When RhCu₂Al₄ (Cmmm) is calculated with HSE06 hybrid DFT, the formation energy is -0.58 eV/atom.

When Ag₅SbTe₄ (C2/m) is calculated with DFT (PBEsol), the formation energy is 0.02 eV/atom.

We ran PET-OMAD-S (machine-learned potential) on HfTa (Pm3̄m) (-2.25% biaxial strain in the (001) plane, other dimensions held) and found that its energy relative to the unstrained cell is 15.83 meV/atom and its mean in-plane stress, positive in tension is -6.177 GPa.

When ZrNbC₂ (P3̄m1) is calculated with HSE06 hybrid DFT, the density of states within about 0.4 eV of the Fermi level is 0.211 states/eV per atom, the shear modulus (Hill average) is 214.8 GPa, the Young's modulus (Hill average) is 513.9 GPa, the elastic constant C11 is 560.9 GPa, the elastic constant C12 is 128.8 GPa and the elastic constant C13 is 154.9 GPa. In the lab, Zr0.5Nb0.5C (alloy, Fm-3m) shows a Young's modulus of 451 GPa (before irradiation).

When In₅Al₃P₄Sb₄ (R3m) is calculated with DFT-LDA, the formation energy is -0.18 eV/atom.

We ran r2SCAN meta-GGA on Pb₂Zn₂Se₃Te (C2) and found that its formation energy is -0.55 eV/atom.

When Ba₅BiAsO₂ (Cm) is calculated with HSE06 hybrid DFT, the density is 5.585 g/cm³, the mean distance to the nearest neighbour is 2.713 Å, the lattice constant a is 14.32 Å, the lattice constant b is 5.533 Å, the lattice constant c is 7.914 Å and the β of the conventional cell is 108.1 °.

When Ba2CdSe3 (Pnma) is calculated with r2SCAN meta-GGA, the density is 5.444 g/cm³, the mean distance to the nearest neighbour is 2.870 Å, the lattice constant a is 9.318 Å, the lattice constant b is 4.526 Å, the lattice constant c is 18.05 Å and the mean distance from the Se site to its first shell of neighbours is 2.670 Å. Experimentally, Ba2CdSe3 (Pnma) has a = 9.225, b = 4.482, c = 17.871 Å (diffraction, on the paper's own axes).

When beta-chromium phosphate (spins ferromagnetic) is calculated with DFT (PBEsol), the net magnetic moment is 0.50 μB/atom.

When HfGe₃O₈ (P2) is calculated with HSE06 hybrid DFT, the calculated band gap is 4.70 eV.

When VTaGe (I4/mmm) is calculated with HSE12s, the calculated band gap is 0.00 eV.

We ran r2SCAN meta-GGA on Ti₂Co₅NiAl₄ (I4/mmm) (+1% uniaxial strain along [001]) and found that its volume is 12.0 Å³/atom.

We ran DFT-LDA on Hf₂CN (P4/mmm) and found that its density of states within about 0.4 eV of the Fermi level is 0.211 states/eV per atom.

When α-TiAu is calculated with optB86b-vdW (remark: doubtful: it includes the strain energy of another functional's geometry), the formation energy is -0.46 eV/atom.

When AuSnBi (I4mm) is calculated with rVV10 (remark: doubtful), the mean Fermi velocity is 8.479 10⁵ m/s.

When La₃NbO₇ (Pnma) is calculated with HSE06 hybrid DFT, the calculated smallest direct gap is 4.414 eV.

We ran DFT-LDA on Ru₃Cu (Pmm2) and found that its density of states within about 0.2 eV of the Fermi level is 1.223 states/eV per atom and its mean Fermi velocity is 2.853 10⁵ m/s.

We ran HSEsol on Pb₅S₂SeTe₂ (I4mm) (at 4 GPa) and found that its calculated band gap is 0.29 eV.

We ran HSE06 hybrid DFT on MgPb3Se2Te2 (R3m) (-1% biaxial strain in the (10-10) plane) and found that its calculated smallest direct gap is 1.053 eV, its energy relative to the unstrained cell is 1.430 meV/atom and its mean in-plane stress, positive in tension is -0.771 GPa.

We ran r2SCAN meta-GGA on YAu4Cu2 (I4/mmm) and found that its density is 13.53 g/cm³, its mean distance to the nearest neighbour is 2.739 Å, its lattice constant a is 6.887 Å, its lattice constant c is 5.194 Å and its mean distance from the Cu site to its 10 nearest neighbours is 2.760 Å.

We ran vdW-DF-cx on NaNbTe₂ (P6̄m2) and found that its lowest optical phonon at the zone centre (negative if imaginary) is 114.1 cm⁻¹.

When Pb₃SnSe₃Te (Amm2) (-3% biaxial strain in the (001) plane) is calculated with GFN1-xTB (tight binding), the volume is 25.1 Å³/atom.

When ScNi4Zn (F-43m) is calculated with DFT-LDA (remark: doubtful: it includes the strain energy of another functional's geometry), the formation energy is -0.44 eV/atom.

We ran r2SCAN meta-GGA on H-phase Ti₂AlC (-1% uniaxial strain along [1-100]) and found that its lattice constant a is 3.033 Å, its lattice constant c is 13.74 Å, its density is 4.063 g/cm³, its mean distance to the nearest neighbour is 2.289 Å, its shortest distance from C to its first shell of neighbours is 2.091 Å and its longest distance from C to its first shell of neighbours is 2.102 Å. In experiments on unstrained Ti2AlC (211 MAX phase, P63/mmc), the density is 4.1 g/cm³. In experiments on unstrained Ti2AlC (H phase, Cr2AlC type, P63/mmc), a = 3.06, c = 13.62 Å.